Compound & Symmetry & Case & observed & Method & Remark & Result \\
\hline
betaII-lithium manganese silicate & - & neutral O vacancy (V$_{O}$) (site 3 of 3), 32-atom cell & - & HLE16 & - & calculated largest eigenvalue gap in the neighborhood of the Fermi level 2.764 eV; calculated energy separation between the highest filled and lowest empty states 2.764 eV \\
Hf2Se3 & P21/m & (010) surface, 7.3 Å film & - & hybrid DFT (HSE06) & doubtful: it includes the strain energy of another functional's geometry & E$_{surf}$ 0.74 J/m^2 \\
orthorhombic Sr$_{4}$Al$_{2}$InPbBi$_{8}$ & Pmm2, #25 & - & - & TM & - & density of states within about 0.4 eV of the Fermi energy 0.470 states/eV per atom \\
G-phase Ti$_{6}$Ni$_{7}$Al$_{16}$ & - & Co incorporated on the Ni sublattice (Co$_{Ni}$) (site 1 of 2), 1 in 7 & - & OFR2 & doubtful: it includes the strain energy of another functional's geometry & substitution energy E$_{sub}$ 0.02 eV \\
La5RuSn2 & Pbam & (010) surface, 6.2 Å film & - & DFT (r2SCAN) & - & E$_{surf}$ 0.86 J/m^2 \\
orthorhombic Rh$_{3}$CuNi$_{4}$ intermetallic & Cmmm, #65 & - & - & SevenNet-l3i5 (machine-learned potential) & - & Voigt–Reuss–Hill shear modulus 69.77 GPa; E$_{Hill}$ 188.4 GPa; Γ-point frequency of the computational cell's topmost phonon branch 256.6 1/cm; energy relative to the composition-weighted average of Rh$_{3}$Ni$_{5}$ and Rh$_{3}$Cu$_{5}$ in their Cmmm forms -6.141 meV per atom; Poisson's ratio (Voigt–Reuss–Hill average) 0.350; isotropic aggregate V$_{P}$ 5.437 km/s \\
tetragonal PdGa$_{4}$Al intermetallic & I4/mcm, #140 & neutral Pd-on-Ga antisite defect (Pd$_{Ga}$), 24-atom cell & - & DFT (r2SCAN) & - & average outward movement of the atoms coordinating the defect site -0.055 Å; max. displacement of host atoms 0.224 Å \\
rhombohedral Sr$_{2}$PAt & R-3m, #166 & neutral Sr vacancy (V$_{Sr}$), 28-atom cell & - & B1WC & - & calculated largest eigenvalue gap in the neighborhood of the Fermi level 1.234 eV; calculated energy separation between the highest filled and lowest empty states 0.960 eV; cell spin magnetic moment 2 μ_B; maximum spin magnetic moment on a single atom 0.225 μ_B \\
tetragonal lithium peroxide (LiO) & P4$_{2}$/mnm, #136 & neutral Li vacancy (V$_{Li}$), 32-atom cell & undoped LiO (P63/mmc): optical gap 3.0 eV (powder, 295 K, UV/Vis diffuse reflectance) & DFT (PBEsol) & - & calculated largest eigenvalue gap in the neighborhood of the Fermi level 3.062 eV; calculated energy separation between the highest filled and lowest empty states 0.000 eV \\
rocksalt zirconium carbide & Fm-3m, #225 & Ag incorporated on the Zr sublattice (Ag$_{Zr}$), 1 in 16 & - & r²SCAN+D3(BJ)-ATM & - & density of states within about 0.4 eV of the Fermi energy 0.205 states/eV per atom \\
trigonal scandium indium aluminum nitride ScInAl$_{6}$N$_{8}$ & P3m1, #156 & neutral N vacancy (V$_{N}$) (site 1 of 8), 64-atom cell & - & hybrid DFT (HSE06) & - & calculated largest eigenvalue gap in the neighborhood of the Fermi level 2.215 eV; calculated energy separation between the highest filled and lowest empty states 0.000 eV; maximum spin magnetic moment on a single atom 0.039 μ_B \\
Ti3AlC & R-3m & S substituting for C, 1 in 7 & - & PET-OMat-S (machine-learned potential) & - & substitution energy E$_{sub}$ 0.53 eV \\